Simulation summary

| Formula | Symmetry | Case | Theory | Remark | top zone-centre optical mode [cm-1] | expt. |
|---|---|---|---|---|---|---|
| La2VAlO6 | P4/mmm | - | PET-OMat-S (machine-learned potential) | without LO-TO splitting | 702 | - |
| CsCl-type LiAg | - | - | DFT (LDA) | without LO-TO splitting | 356 | - |
| tetragonal intermetallic CaPdCdGa2 | #129 | - | MACE-MPA-0 (machine-learned potential) | without LO-TO splitting | 183 | - |
| tetragonal ordered Sc0.6In0.4N | #139 | - | SevenNet-0 (machine-learned potential) | without LO-TO splitting | 527 | - |
| trigonal ordered Al0.5Ga0.5N | #156 | biaxially strained by -3% in the (11-20) plane | DFT-r2SCAN | without LO-TO splitting | 760 | - |
| tetragonal YNbO4 (yttrium niobate) | #115 | - | optB88-vdW | without LO-TO splitting | 634 | YNbO4 (M fergusonite (monoclinic), C2/c): highest zone-centre phonon = 815 cm⁻¹ (powder, Raman-active modes only, Raman spectroscopy) |
| rutile titanium dioxide | #136 | - | DFT-PBEsol | without LO-TO splitting | 797 | highest zone-centre phonon = 826 cm⁻¹ (rutile, Raman-active B2g mode) |
| orthorhombic BaSrZr2O6 (barium strontium zirconium oxide) | #38 | - | rigid-ion Morse (force field) | doubtful; without LO-TO splitting | 871 | - |
| tetragonal CuSbF2Br2 | #99 | - | DFT (LDA) | doubtful; without LO-TO splitting | 367 | - |
| cubic WO3 (tungsten trioxide) | #221 | biaxially strained by -1% in the (001) plane | DFT-PBEsol | without LO-TO splitting | 603 | - |
| orthorhombic Sc2YGaN4 (scandium yttrium gallium nitride) | #47 | cell parameters taken from Sc2InGaN4 | DFT-r2SCAN | without LO-TO splitting | 640 | - |
| trigonal Pb2CGe | #156 | - | PET-OMat-S (machine-learned potential) | without LO-TO splitting | 574 | - |
| cubic gallium phosphide | - | - | DFT-PBE | without LO-TO splitting | 343 | highest zone-centre phonon = 366 cm⁻¹ (300 K, infrared reflectivity) |
| AlNbO4 | P-4m2 | - | SevenNet-0 (machine-learned potential) | without LO-TO splitting | 700 | - |
| ordered MoTe1.5S0.5 | - | two-dimensional crystal, biaxial strain ε_∥ = +2.4% | DFT (LDA) | without LO-TO splitting | 375 | - |
| MoSe2 (molybdenum diselenide) | - | two-dimensional crystal | PET-OMat-S (machine-learned potential) | without LO-TO splitting | 346 | - |